* SrTa4O11 in P6322: a hybrid's calculation of manganese's light (HSE06 ΔSCF on r2SCAN+U's structure, scaled to measurement) energy of Mn²⁺'s emission 2.1 eV
* rock-salt MgS in Fm-3m: a hybrid's calculation of manganese's light (HSE06 ΔSCF on r2SCAN+U's structure, scaled to measurement) energy of Mn²⁺'s emission 1.84 eV
* SrBeF4 in Cmcm: a hybrid's calculation of manganese's light (HSE06 ΔSCF on r2SCAN+U's structure, scaled to measurement) energy of Mn²⁺'s emission 2.57 eV
* Mg3HgS2Cl4 in C2/m: a hybrid's calculation of manganese's light (HSE06 ΔSCF on r2SCAN+U's structure, scaled to measurement) energy of Mn²⁺'s emission 1.62 eV
* LuCuMg3S5 in Cmcm, ion: Mn2+: a hybrid's calculation of manganese's light (HSE06 ΔSCF on r2SCAN+U's structure, scaled to measurement) energy of Mn²⁺'s emission 1.77 eV
* Mg3HgO2F4 in Cmcm: a hybrid's calculation of manganese's light (HSE06 ΔSCF on r2SCAN+U's structure, scaled to measurement) energy of Mn²⁺'s emission 1.72 eV
* PbCdI4 in I41/a, ion: Mn2+: a hybrid's calculation of manganese's light (HSE06 ΔSCF on r2SCAN+U's structure, scaled to measurement) energy of Mn²⁺'s emission 2.17 eV
* Ca3Mg3Te2O12 in P1: a hybrid's calculation of manganese's light (HSE06 ΔSCF on r2SCAN+U's structure, scaled to measurement) energy of Mn²⁺'s emission 2.09 eV